Calculated properties

Calculations on Al<sub>5</sub>Bi<sub>2</sub>AsSb<sub>2</sub> (R3m) with r2SCAN0 yield a calculated direct gap E<sub>g</sub>,dir of 1.405 eV.
Calculations on thallium gallium aluminum arsenide (TlGa<sub>2</sub>AlAs<sub>4</sub>) (I-42m) with DFT (r2SCAN) yield an electron band mass of 0.04 m_e.
Calculations on ordered Ge<sub>0.5</sub>Si<sub>0.5</sub>C (P-6m2) (at 3 GPa) with rev-vdW-DF2 yield an average volume per atom of 13.8 Å³ per atom.
Calculations on Ta<sub>3</sub>Mo<sub>2</sub>Rh intermetallic (P4/mmm) with DFT (PBEsol) yield a DOS near E<sub>F</sub> (about ±0.4 eV) of 0.650 states/eV per atom.
Calculations on Zr<sub>6</sub>PtAg intermetallic (Pm-3) with DFT (r2SCAN) yield an average volume per atom of 20.7 Å³ per atom.
With rev-vdW-DF2, we obtain for CdI2-type HfSe<sub>2</sub> (+1.6% axial strain in the [1-100] direction) an average volume per atom of 25.1 Å³ per atom.
With MS0, we obtain for mercury sulfide (HgS) (P4<sub>2</sub>/mnm) a ΔE<sub>f</sub> of -0.12 eV per atom. As measured, HgS (phase not stated) has a formation enthalpy of -58.2 kJ/mol (298 K).
Calculations on Sc2AlN3 (P-3m1) (+1.6% biaxial strain in the (0001) plane) with PET-OMat-S (machine-learned potential) yield a lattice thermal conductivity at room temperature, averaged over x, y and z of 12.51 W/m·K, a lattice thermal conductivity perpendicular to the c axis at room temperature of 12.07 W/m·K, a c-axis κ<sub>lat</sub> at room temperature of 13.40 W/m·K and a lattice thermal conductivity (κ<sub>xx</sub> + κ<sub>yy</sub> + κ<sub>zz</sub>)/3 at room temperature with one isotope per element of 12.52 W/m·K.
With TM, we obtain for La<sub>4</sub>PAsSb<sub>2</sub> (P2/m) (remark: doubtful: it includes the strain energy of another functional's geometry) a ΔE<sub>f</sub> of -1.43 eV per atom.
Calculations on InBNAs (R3m) (+1.5% shear strain between [1-100] and [0001]) with DFT (r2SCAN) yield an average nearest-neighbour interatomic distance of 1.837 Å, a distance from indium to the closest atom in its first coordination shell of 2.170 Å and a longest In–neighbour distance in the first coordination sphere of 2.174 Å.
Calculations on Ni<sub>2</sub>CuSn intermetallic (I-4m2) with r2SCAN+rVV10 yield an average volume per atom of 12.8 Å³ per atom. When Ni2CuSn (Fm-3m) is measured, the volume is 13.05 Å³/atom (diffraction).
With MS-PBEl, we obtain for ZrSn2SSe5 (P3m1) a hole eff. mass (directional harmonic avg.) of 0.572 m_e.
With optB88-vdW, we obtain for α-PbO (P4/nmm) an average volume per atom of 20.7 Å³ per atom. In the lab, PbO (P4/nmm) shows a volume of 19.67 Å³/atom (182 K, diffraction).
Calculations on Sn<sub>2</sub>Ge<sub>3</sub>S<sub>2</sub>Se<sub>3</sub> (R3m) with hybrid DFT (HSE06) yield a calculated bandgap of 0.26 eV.
Calculations on N<sub>3</sub>SO<sub>2</sub>F (Cc) (at 1.5 GPa) with HSE06+D3(BJ) yield a calculated bandgap of 6.23 eV.
With DFT (r2SCAN), we obtain for CsRbSb2STe3 (P1) a mean Cs–neighbor distance (2 nearest neighbors) of 3.508 Å.
Calculations on CuPS (Pnma) with PET-OMAD-S (machine-learned potential) yield a ΔE<sub>f</sub> of -0.28 eV per atom.
With DFT (PBEsol), we obtain for yttrium nickel silicide (YNi<sub>4</sub>Si) (Cmmm) a frequency of the lowest Γ-point optical mode (negative values denote imaginary frequencies) of 112.3 cm^-1.
With HSE12s, we obtain for CuGeBiTe (R3m) a calculated bandgap of 0.00 eV.
Calculations on lithium copper titanium telluride (LiCu<sub>3</sub>TiTe<sub>4</sub>) (P-43m) (+4.5% biaxial strain parallel to (111)) with DFT (r2SCAN) yield a frequency of the lowest Γ-point optical mode (negative values denote imaginary frequencies) of 59.71 cm^-1, a mean clamped-ion dielectric constant of 8.177 and a static refractive index n(0) averaged over directions of 2.860.
Calculations on lanthanum nickel phosphide (LaNi<sub>2</sub>P<sub>2</sub>) (I4/mmm) (+1% biaxial strain parallel to (001)) with AM05 yield an average volume per atom of 15.0 Å³ per atom. Measurements on unstrained LaNi2P2 (I4/mmm) find a volume of 15.47 Å³/atom (diffraction).
With DFT (r2SCAN), we obtain for Ta<sub>3</sub>ZrW<sub>2</sub> intermetallic (P4/mmm) (uniaxial ε_[001] = +3%, ε<sub>⊥</sub> = 0) a DOS near E<sub>F</sub> (about ±0.2 eV) of 0.943 states/eV per atom, an energy difference ΔE with respect to the unstrained lattice of 13.10 meV atom⁻¹ and a uniaxial normal stress (compression negative) of 7.564 GPa.
With DFT (PBEsol), we obtain for magnesium scandium vanadium nitride (MgScV<sub>2</sub>N) (P4/mmm) an in-plane ρλ product of 17.58 10⁻¹⁶ Ω m², an out-of-plane (c-axis) ρλ product of 13.42 10⁻¹⁶ Ω m², a polycrystalline Poisson's ratio ν (Hill average) of 0.330, a speed of sound (longitudinal, polycrystalline) of 7.197 km s⁻¹, an aggregate shear-wave velocity V<sub>S</sub> of 3.622 km s⁻¹ and a Debye temperature from elastic wave velocities of 502.6 K.
With DFT (PBEsol), we obtain for Sc4C3 (I-43d) a calculated bandgap of 0.19 eV.